First-principles data

HSE06 run on Bi₄S₃Te₃, two-dimensional structure, under an in-plane biaxial strain of +2.4% finished: theoretical direct band gap = 1.222 eV
PBEsol run on InGaN₂ (P3m1, #156), uniaxially strained by +2.4% along [0001] (remark: doubtful: the gap is so narrow that the bands may be crossed or inverted) finished: theoretical direct band gap = 0.138 eV; vs expt.: In0.5Ga0.5N (alloy, wurtzite, P63mc): band gap 1.75 eV (film, 295 K, optical absorption)
vdW-DF run on ScAlN2 (C2/m) finished: theoretical direct band gap = 1.530 eV
PBE run on CsTlBr3 (Fm-3m) finished: theoretical direct band gap = 1.039 eV
LDA run on WMo3S8 (P-6m2) finished: theoretical direct band gap = 1.588 eV
LDA run on LiCuH₂ (R-3m, #166), input structure in space group C2/m finished: theoretical direct band gap = 0.711 eV
LDA (VWN) run on Li₂TaNbO₆ (R-3, #148), at a pressure of 4 GPa finished: theoretical direct band gap = 2.926 eV
PBEsol run on ZrSn₃O₈ (P2, #3) finished: theoretical direct band gap = 2.395 eV
r2SCAN run on CuAu-ordered GaAlN₂ finished: theoretical direct band gap = 3.381 eV
LDA run on BeCdNCl (P3m1, #156) finished: theoretical direct band gap = 0.498 eV
PBEsol run on InAl₂Sb₃ (P3m1, #156) finished: theoretical direct band gap = 0.394 eV
PW91 run on Sn₂SrTi₃O₉ (Cmmm, #65), at a pressure of 4 GPa finished: theoretical direct band gap = 1.467 eV